Simulation summary

When YOs4P12 (Im-3) is measured, the bulk modulus is 189 GPa (synchrotron powder XRD in diamond anvil cell to 10 GPa). a learned potential, Reuss's bound at 300 K, on a structure that the potential relaxed and DFT didn't predicts that cubic YOs4P12 (Im-3) has a MLIP-predicted bulk modulus (Reuss average) at 300 K of 187 GPa.
r2SCAN+rVV10 gives tetragonal sodium tetrachlorogallate (I-4) a volume of 27.9 Å³ per atom.
DFT (r2SCAN) gives hexagonal Mg2IrSi (P6_3/mmc) a r2SCAN square-wire resistivity ρ (w = 8 nm, T = 300 K) of 15.4 μΩ·cm.
GW (G₀W₀@r2SCAN) predicts that Na3Y(BO3)2 (P21/c) has a calculated VBM–CBM gap of 6.69 eV.
DFT (r2SCAN) gives Sc2BeBC2 (Imm2) a magnetic moment of 0.00 μB/atom.
DFT (r2SCAN) gives tetragonal LiLaSb2 (P4/nmm) a min. optical phonon freq. (Γ point) of -72 cm⁻¹ and a maximum zone-center phonon frequency without the nonanalytic correction of 354 cm⁻¹.
DFT (r2SCAN) gives Ba2TaSbO6 (R3) an effective mass of electrons of 1.32 m₀.
Boltzmann equation in r2SCAN predicts that Be2TiO4 (P21212) (temperature: 300) has an average κL (r2SCAN, 300 K) of 12.5 W m-1 K-1.
DFT (r2SCAN) predicts that cubic YThRh6H2 (Fm-3m) has a calculated VBM–CBM gap of 0.00 eV.
optB86b-vdW gives monoclinic TeIBr (P2_1/c) a mass density of 4.77 g/cm3 and an energy relative to competing phases of 117 meV atom⁻¹.
DFT (r2SCAN) predicts that orthorhombic Li6NiZn2Si3 (Imm2) has a photon-energy span of the optically clear window above the lowest-lying plasmon mode of 0.00 eV, a width of the photon-energy range with indefinite permittivity of 0.00 eV, a C* of 23, a lightness in CIE L*a*b* colour space of 60, a color coordinate a* of -6 and a yellowness (b*) of -22.
DFT (PBEsol) predicts that C14 Laves phase ScTc2 (P6_3/mmc) has a magnetic moment of 0.00 μB/atom.